Calculated properties

[r2SCAN+rVV10] CsHf2As3 (P-3m1): average volume per atom = 25.2 Å³/atom
[r2SCAN+D4] Al₄SbSiTe₃ (C2/m): average volume per atom = 29.8 Å³/atom
[r2SCAN+rVV10] CaSc₄In₂S₈ (C2/m): average volume per atom = 22.9 Å³/atom
[r2SCAN] Pb₂YSbO₆ (P2/c): average volume per atom = 14.4 Å³/atom [expt.: Pb2YSbO6 (C2/c): volume = 14.33 Å³/atom (300 K, diffraction)]
[HSE06] Li4AgGaAs2Se (Cccm): average volume per atom = 18.6 Å³/atom
[r2SCAN] LiPt3Cu (P3m1): average volume per atom = 14.0 Å³/atom
[r2SCAN] Au₄Al₃ (I4/mmm): average volume per atom = 16.4 Å³/atom
[r2SCANh] SrZn₁₅S₁₆ (Pm): average volume per atom = 20.4 Å³/atom